Formula  Symmetry  System  Functional  Remark  Result  measured
orthorhombic Ta5CrTe4  Cmmm  -  r2SCAN+rVV10  -  compression modulus 68 GPa  -
TiNb4S4  P-1  -  DFT (r2SCAN)  -  computed E_gap 0.0 eV  -
orthorhombic SmNdO2Br2  Pmma  -  r2SCANh  -  mass density 6.15 g/cc  -
monoclinic Y2Ba2Si2O9  P21/c  -  DFT (r2SCAN)  -  net magnetic moment μ 0.0 Bohr magnetons per atom  -
orthorhombic Cr3C2  Pnma  -  DFT (r2SCAN)  -  elastic shear modulus 166 GPa; Young's modulus (Y) 401 GPa  shear modulus = 182 GPa (polycrystal, ultrasonic interferometry), Young's modulus = 370 GPa (orthorhombic)
hexagonal AlScO3  P63cm  -  DFT (r2SCAN)  -  formation enthalpy -3.6 eV atom⁻¹  -
Ba3FeNb32O56  P1  -  DFT (r2SCAN)  -  formation enthalpy -2.7 eV atom⁻¹  -
tetragonal RhSF  P42/mmc  -  DFT (r2SCAN)  -  elastic shear modulus 74 GPa; Young's modulus (Y) 189 GPa  -
triclinic Al5MnEr6O18  P-1  -  DFT (r2SCAN)  -  compression modulus 214 GPa  -
Zn3Re4O17  P-3m1  -  DFT (r2SCAN)  -  net magnetic moment μ 0.0 Bohr magnetons per atom  -
cubic Ga4GeAs3  P-43m  (110) face  DFT (r2SCAN)  on the GaAs side of (110), with the saddle 0.05 eV below the gas  ΔE‡_diss from H2O(g) (r²SCAN) 0.00 eV  -
orthorhombic SnIr4Sb3  Pmm2  (001) face  DFT (r2SCAN)  -  surface energy 1.1 J/m²  -